{"formula": "monoclinic LaSbS₃", "sg": "P2₁/c", "xc": "r2SCAN+rVV10", "atomic volume [Å3/atom]": 25.7}
{"formula": "hexagonal BaH₆F₈", "sg": "P6̄2c", "xc": "DFT (r2SCAN)", "atomic volume [Å3/atom]": 10.9}
{"formula": "tetragonal nickel cobalt sulphide", "sg": "P4₁22", "xc": "DFT (r2SCAN)", "atomic volume [Å3/atom]": 15.1}
{"formula": "monoclinic NaSrGaP₂", "sg": "C2/m", "xc": "r2SCAN+rVV10", "atomic volume [Å3/atom]": 24.4}
{"formula": "tetragonal InPS₄", "sg": "P4̄2c", "xc": "r2SCAN+rVV10", "atomic volume [Å3/atom]": 26.0, "experimental value": "InPS4 (I-4): volume = 23.87 Å³/atom (diffraction)"}
{"formula": "hexagonal Cs₆CmS₄", "sg": "P6₃mc", "xc": "r2SCAN+rVV10", "atomic volume [Å3/atom]": 40.8}
{"formula": "orthorhombic La₃Cu₂Au₃", "sg": "Cmcm", "xc": "DFT (r2SCAN)", "atomic volume [Å3/atom]": 23.7}
{"formula": "orthorhombic Rb₂CuMgF₆", "sg": "Pmmm", "xc": "r2SCAN+U", "atomic volume [Å3/atom]": 13.5}
{"formula": "tetragonal HfFe₄As₂", "sg": "P4₂/mnm", "xc": "DFT (r2SCAN)", "atomic volume [Å3/atom]": 13.9}
{"formula": "tetragonal Sr₂Pt₃ZnGa₄", "sg": "P4̄m2", "xc": "DFT (r2SCAN)", "atomic volume [Å3/atom]": 19.9}
{"formula": "rhombohedral neptunium monocarbide", "sg": "R3̄m", "xc": "DFT (r2SCAN)", "atomic volume [Å3/atom]": 16.0}
{"formula": "orthorhombic HfZrSb", "sg": "Pnma", "xc": "DFT (r2SCAN)", "atomic volume [Å3/atom]": 22.3}
{"formula": "orthorhombic strontium lanthanum gallate", "sg": "Cmcm", "xc": "DFT (r2SCAN)", "atomic volume [Å3/atom]": 13.3}
{"formula": "Cs2KTlSb2", "sg": "Ibam", "xc": "r2SCAN+rVV10", "atomic volume [Å3/atom]": 42.8}
{"formula": "orthorhombic Cs₂AuTaS₄", "sg": "Fddd", "xc": "r2SCAN+rVV10", "atomic volume [Å3/atom]": 31.3}
{"formula": "tetragonal Zr₂Ni₂Ge", "sg": "P4/mbm", "xc": "DFT (r2SCAN)", "atomic volume [Å3/atom]": 15.9}
{"formula": "triclinic VBrCl₂", "sg": "P1̄", "xc": "r2SCAN+U+rVV10", "atomic volume [Å3/atom]": 25.5}
{"formula": "hexagonal Mg₂IrGa₃", "sg": "P6₃/mmc", "xc": "DFT (r2SCAN)", "atomic volume [Å3/atom]": 16.3}
{"formula": "monoclinic Cs₂RbHoCl₆", "sg": "P2₁/c", "xc": "r2SCAN+rVV10", "atomic volume [Å3/atom]": 35.1}
{"formula": "triclinic AgPu₂F₈", "sg": "P1̄", "xc": "r2SCAN+U", "atomic volume [Å3/atom]": 13.1}
{"formula": "orthorhombic CaSc₂Pd₄Ge₄", "sg": "Immm", "xc": "DFT (r2SCAN)", "atomic volume [Å3/atom]": 17.6}
{"formula": "monoclinic SrGa₂P₂", "sg": "P2₁/c", "xc": "DFT (r2SCAN)", "atomic volume [Å3/atom]": 22.5}
{"formula": "SrMnIrSi2", "sg": "I-4m2", "xc": "DFT (r2SCAN)", "atomic volume [Å3/atom]": 17.8}
{"formula": "monoclinic In₃Cr₂Cl₇", "sg": "C2/m", "xc": "r2SCAN+U+rVV10", "atomic volume [Å3/atom]": 25.0}